Simulation summary

- Ni (space group Fm-3m): GGA-PBE average volume per atom 11 Å³ per atom [lab value: volume = 10.94 Å³/atom (293 K, diffraction)]
- BaHg$_2$As$_2$ (space group I4/mmm), under uniaxial strain of +2.4% in the [110] direction: PET-OMAD-S (machine-learned potential) average volume per atom 26 Å³ per atom